DFT results

InGaAlP3 (Cm) | SevenNet-0 (machine-learned potential) | shear modulus (Hill average): 31.30 GPa | Young's modulus (Hill average): 82.21 GPa | Poisson's ratio (Hill average): 0.313 | Vickers hardness (empirical estimate): 4.726 GPa | longitudinal speed of sound in a polycrystal: 5.545 km/s | transverse speed of sound in a polycrystal: 2.891 km/s
MnNiP (P-62m), +1.6% biaxial strain in (0001), no Poisson relaxation | PBE+rVV10L | net magnetic moment: 0.81 μB/atom
O6PbSrTi2 (P4/mmm) | SCAN (remark: doubtful) | hole mass (harmonic mean over directions): 1.410 m_e
SiO2 (silicon(IV) oxide) (C2/c), -1.5% biaxial strain parallel to (001) | PBEsol | energy relative to the unstrained cell: 1.581 meV/atom | mean in-plane stress, positive in tension: -1.321 GPa
C4Cr3Ta3 (P3m1) | MACE-MPA-0 (machine-learned potential) | elastic constant C44: 86.09 GPa
Ba2O6SnTi (Amm2), under uniaxial strain of +1.5% in the [001] direction | rigid-ion Morse (force field) (remark: doubtful) | energy relative to the unstrained cell: 2.165 meV/atom | uniaxial stress, positive in tension: 3.412 GPa
SnGe3Se4 (Pm), +2% uniaxial strain along [100] | rev-vdW-DF2 (remark: doubtful) | hole mass (harmonic mean over directions): 0.435 m_e
VSe2, sheet, +2.4% biaxial strain in its plane | PBEsol (remark: not the ground state) | spin polarisation near the Fermi level: -9.62 % | largest spin moment on one atom: 0.522 μB | energy relative to the unstrained cell: 9.954 meV/atom | mean in-plane stress, positive in tension: 1.951 N/m
AgAlO8Te2 (P2/c) | r2SCAN | formation energy: -1.38 eV/atom
ordered Si0.5Ge0.5 (I-4m2) | PBE | volume: 17.2 Å³/atom
Sc7InN8 (C2/m) | HSE06 | calculated smallest direct gap: 1.510 eV
ordered Ga0.125Al0.875N (Pm) | PET-OMat-S (machine-learned potential) | volume: 10.8 Å³/atom
WC (tungsten monocarbide) (R3m), -3.6% biaxial strain parallel to (0001) | rev-vdW-DF2 | lattice constant a: 2.847 Å | lattice constant c: 17.05 Å | density: 16.30 g/cm³ | mean distance to the nearest neighbour: 2.164 Å | shortest distance from C to its first shell of neighbours: 2.152 Å | longest distance from C to its first shell of neighbours: 2.187 Å; vs experimental value: unstrained WC (P-6m2): density 15.8 g/cm³ (297 K, approximate)
defect chalcopyrite CdAl2S4 (I-4), at 4 GPa | MACE-MPA-0 (machine-learned potential) | volume: 21.5 Å³/atom; vs experimental value: CdAl2S4 (I-4) at ambient pressure: volume 22.82 Å³/atom (diffraction)
Ge3S2Se2Sn, two-dimensional structure | PBEsol (remark: doubtful) | ionization energy: 4.83 eV
CoCuSbAs (P3m1) | PBEsol | volume: 16.0 Å³/atom
Pt (Fm-3m) | PBE | volume: 15.6 Å³/atom; vs experimental value: volume 15.09 Å³/atom (diffraction)
BaSr2Zr3O9 (P4/mmm) | r2SCAN | mean electron effective mass: 0.52 m_e
SnPt2S2Te3Se, sheet, +1.2% uniaxial strain along a shortest lattice vector | r2SCAN | mean electron effective mass: 1.29 m_e
Ge3Si5 (Pm), -0.8% uniaxial strain along [100] | PBE (remark: doubtful: the gap is so narrow that the bands may be inverted) | hole mass (harmonic mean over directions): 0.173 m_e
SeTeW (Pm), +1% biaxial strain parallel to (001) | PBE+D3(BJ) | longest distance from Te to its first shell of neighbours: 2.824 Å | strain normal to the (001) plane: -1.415 %
HfN2Ru (P-6m2), at the lattice parameters of HfZrN2 | PBE (remark: doubtful) | mean Fermi velocity: 2.176 10⁵ m/s
Na2CuMnF6 (P4mm) | PBE+U | formation energy: -2.59 eV/atom
Mg6ZnO7 (R-3m) | PBE | lattice constant a: 3.017 Å | lattice constant c: 51.67 Å | density: 3.952 g/cm³ | mean distance to the nearest neighbour: 2.128 Å
NaPd4Sb2 (R-3m) | r2SCAN | density of states within about 0.2 eV of the Fermi level: 0.477 states/eV per atom
rock-salt tin monophosphide (Fm-3m), under uniaxial strain of -4.5% in the [001] direction | PBEsol | density of states within about 0.2 eV of the Fermi level: 0.329 states/eV per atom | uniaxial stress, positive in tension: -10.51 GPa
LiO2Sb (R-3m) | PBE+D3(BJ) | calculated band gap: 0.62 eV
ReRu9 (P-6m2) | GFN1-xTB (tight binding) | volume: 14.2 Å³/atom
BiSbSe3, two-dimensional structure | PET-OMat-S (machine-learned potential) | formation energy: -0.32 eV/atom
Al3AsSb2 (I-4m2) | r2SCAN+D3(BJ) | calculated smallest direct gap: 1.318 eV
Pb4SSeTe2 (C2/m), +1.5% uniaxial strain along [100], other dimensions held | LDA (remark: doubtful: the gap is so narrow that the bands may be inverted) | mean electron effective mass: 0.12 m_e
CS2Ti2 (I4/mmm) | PBE+D3(BJ) | formation energy: -0.79 eV/atom